Crystal & Space group & Theory & Result & measured \\
\hline
L10 FeNi & P4/mmm, #123 & GGA-PBE & magnetic moment 1.63 Bohr magnetons per atom & Fe0.5Ni0.5 (alloy, Fm-3m): saturation moment per atom = 1.65 μB (magnetisation) \\
AgCuAl2O4 & P-6m2, #187 & SevenNet-l3i5 (machine-learned potential) & Voigt–Reuss–Hill shear modulus 55.99 GPa; E_VRH 150.1 GPa; c11 277.5 GPa; c12 84.83 GPa; c13 70.04 GPa; c33 429.0 GPa & - \\